TiPt2Ge3 [Pm], on the lattice of HfPt2Ge3 by MS-PBEl → near-Fermi-level density of states (DOS, window half-width ≈ 0.2 eV) 0.656 states/eV per atom
Ta₃HfW₂ [P4/mmm] by GGA-PBEsol → near-Fermi-level density of states (DOS, window half-width ≈ 0.2 eV) 1.006 states/eV per atom, isotropic shear modulus μ (Hill approximation) 68.38 GPa, VRH-averaged elastic modulus E 184.6 GPa, elastic tensor component C11 327.4 GPa, elastic tensor component C12 146.0 GPa, elastic tensor component C13 152.3 GPa
FeAu₃ [Pmmn] by r²SCAN → near-Fermi-level density of states (DOS, window half-width ≈ 0.2 eV) 0.452 states/eV per atom, near-E_F spin polarization -37.30 %, isotropic shear modulus μ (Hill approximation) 30.79 GPa, VRH-averaged elastic modulus E 86.54 GPa, maximum site-projected spin moment 3.451 μ_B, Poisson's ratio (Hill) 0.405 [lab value: FeAu3 (alloy, Fm-3m): ordered moment 3 μB (for Fe, SQUID magnetometry)]
Hf₂In₂N [R3̄m], lattice fixed to that of Ti₂In₂N by r2SCAN+D3(BJ)-ATM → near-Fermi-level density of states (DOS, window half-width ≈ 0.2 eV) 0.341 states/eV per atom
Rh₃Zn [P4/mmm], lattice fixed to that of Cu₃Zn by r²SCAN → near-Fermi-level density of states (DOS, window half-width ≈ 0.2 eV) 0.948 states/eV per atom, mean Fermi velocity ⟨v_F⟩ 3.662 10⁵ m/s, Drude ħω_p (rms average over x, y and z) 6.547 eV, unscreened plasma energy in the basal plane 7.093 eV, c-axis Drude plasma frequency 5.287 eV, ρ_0λ averaged over transport directions 6.379 10⁻¹⁶ Ω m²
CdAl4N4Te [R3m] by mBEEF → near-Fermi-level density of states (DOS, window half-width ≈ 0.2 eV) 0.130 states/eV per atom
SrAg₅ [P6/mmm], biaxial ε_∥ = -3%, (112̄0) plane by GGA-PBEsol → near-Fermi-level density of states (DOS, window half-width ≈ 0.2 eV) 0.392 states/eV per atom, E_strained − E_unstrained 13.30 meV per atom, half-trace of the in-plane stress tensor (compression negative) -3.645 GPa
BaCuInSn [R3m] by SCAN → near-Fermi-level density of states (DOS, window half-width ≈ 0.2 eV) 0.426 states/eV per atom, mean Fermi velocity ⟨v_F⟩ 4.372 10⁵ m/s
Co₂GaGe₂ [P3̄m1] by MS-B86bl → near-Fermi-level density of states (DOS, window half-width ≈ 0.2 eV) 0.324 states/eV per atom
WSeTe [C2/m] by SCAN → near-Fermi-level density of states (DOS, window half-width ≈ 0.2 eV) 0.224 states/eV per atom
HfNi₅ [Cmmm] by HISS → near-Fermi-level density of states (DOS, window half-width ≈ 0.2 eV) 0.309 states/eV per atom
Ba2LiAuAs2 [P-6m2] by r2SCAN+SOC → near-Fermi-level density of states (DOS, window half-width ≈ 0.2 eV) 0.024 states/eV per atom
HfVS₂Se₂ [C2/m] by r2SCAN+rVV10 → near-Fermi-level density of states (DOS, window half-width ≈ 0.2 eV) 0.324 states/eV per atom, near-E_F spin polarization 72.32 %, maximum site-projected spin moment 1.342 μ_B
SrZn2PtGe [I4mm], on the lattice of SrMg2PtGe by r2SCAN+SOC → near-Fermi-level density of states (DOS, window half-width ≈ 0.2 eV) 0.460 states/eV per atom
SiGe₄C [P3m1] by LDA → near-Fermi-level density of states (DOS, window half-width ≈ 0.2 eV) 0.075 states/eV per atom
ScCoFeGe2 [I-4m2] by GGA-PBEsol → near-Fermi-level density of states (DOS, window half-width ≈ 0.2 eV) 0.612 states/eV per atom, isotropic shear modulus μ (Hill approximation) 67.41 GPa, VRH-averaged elastic modulus E 176.1 GPa, elastic tensor component C11 221.9 GPa, elastic tensor component C12 111.7 GPa, elastic tensor component C13 112.0 GPa
Zr₂MoAu [Fm3̄m] by LDA → near-Fermi-level density of states (DOS, window half-width ≈ 0.2 eV) 0.764 states/eV per atom, mean Fermi velocity ⟨v_F⟩ 4.354 10⁵ m/s, isotropic shear modulus μ (Hill approximation) 51.63 GPa, VRH-averaged elastic modulus E 140.9 GPa, elastic tensor component C11 218.2 GPa, elastic tensor component C12 150.1 GPa
Zr₂WSi₆ [C222], lattice fixed to that of Ta₂WSi₆ by GGA-PBEsol → near-Fermi-level density of states (DOS, window half-width ≈ 0.2 eV) 0.226 states/eV per atom
BaPtZnIn [R3m] by MS-B86bl → near-Fermi-level density of states (DOS, window half-width ≈ 0.2 eV) 0.468 states/eV per atom, mean Fermi velocity ⟨v_F⟩ 4.961 10⁵ m/s
LaNi2Ge [R-3m] by rev-vdW-DF2 (remark: doubtful: the average over energy may be far from the value at the Fermi level itself, and can even change the other way) → near-Fermi-level density of states (DOS, window half-width ≈ 0.2 eV) 0.731 states/eV per atom
LaAgPb [P6₃mc] by LDA → near-Fermi-level density of states (DOS, window half-width ≈ 0.2 eV) 0.196 states/eV per atom
MoTiSiGe₃ [C2], biaxial ε_∥ = -2.25%, (010) plane by r2SCAN+SOC → near-Fermi-level density of states (DOS, window half-width ≈ 0.2 eV) 0.290 states/eV per atom, E_strained − E_unstrained 16.89 meV per atom, half-trace of the in-plane stress tensor (compression negative) -8.722 GPa
K3NaN4Cl2 [Cm] by HSEsol → near-Fermi-level density of states (DOS, window half-width ≈ 0.2 eV) 0.282 states/eV per atom
ZrNiCuAl [F-43m] by r2SCAN-L → near-Fermi-level density of states (DOS, window half-width ≈ 0.2 eV) 0.447 states/eV per atom, mean Fermi velocity ⟨v_F⟩ 3.720 10⁵ m/s
PtHg₂Zn₃ [P4/mmm] by HISS → near-Fermi-level density of states (DOS, window half-width ≈ 0.2 eV) 0.232 states/eV per atom
TiIr7 [Fm-3m], -2% biaxial strain in the (001) plane by r2SCAN+SOC → near-Fermi-level density of states (DOS, window half-width ≈ 0.2 eV) 0.613 states/eV per atom, E_strained − E_unstrained 23.75 meV per atom, half-trace of the in-plane stress tensor (compression negative) -13.92 GPa
CaScSb [P4/nmm] by r²SCAN → near-Fermi-level density of states (DOS, window half-width ≈ 0.2 eV) 0.838 states/eV per atom, Drude ħω_p (rms average over x, y and z) 1.790 eV, unscreened plasma energy in the basal plane 1.776 eV, c-axis Drude plasma frequency 1.820 eV, ρ_0λ averaged over transport directions 33.66 10⁻¹⁶ Ω m², basal-plane resistivity scaling figure of merit (ρ_0λ) 31.61 10⁻¹⁶ Ω m²
W₂Pt₃ [I4/mmm], lattice fixed to that of Cr₂Pt₃ by OFR2 → near-Fermi-level density of states (DOS, window half-width ≈ 0.2 eV) 0.736 states/eV per atom
YRuIrSi2 [I-4m2] by SCAN+rVV10 → near-Fermi-level density of states (DOS, window half-width ≈ 0.2 eV) 0.302 states/eV per atom
PtZnSi [F4̄3m] by HSE06 → near-Fermi-level density of states (DOS, window half-width ≈ 0.2 eV) 0.328 states/eV per atom, mean Fermi velocity ⟨v_F⟩ 12.04 10⁵ m/s
ordered Ta₀.₅Nb₀.₅As₀.₅P₀.₅ [Pmm2], biaxial ε_∥ = -2%, (001) plane by HSE06 → near-Fermi-level density of states (DOS, window half-width ≈ 0.2 eV) 0.100 states/eV per atom, E_strained − E_unstrained 16.39 meV per atom, half-trace of the in-plane stress tensor (compression negative) -7.926 GPa
LaNiPdAs₂ [I4̄m2] by HSE06 → near-Fermi-level density of states (DOS, window half-width ≈ 0.2 eV) 0.271 states/eV per atom